Calculated properties

Formula, Symmetry, System, Functional, Result, measured
Zr2S, No. 194, uniaxially strained by -0.75% along [0001], WC, "near-Fermi-level density of states (DOS, window half-width ≈ 0.2 eV) 0.420 states/eV per atom", -
hexagonal zinc telluride, No. 186, -, HSEsol, theoretical lowest direct bandgap 2.134 eV, "ZnTe (P63mc): band gap 2.3 eV (nanostructure, micro-photoluminescence of single nanowires at room temperature)"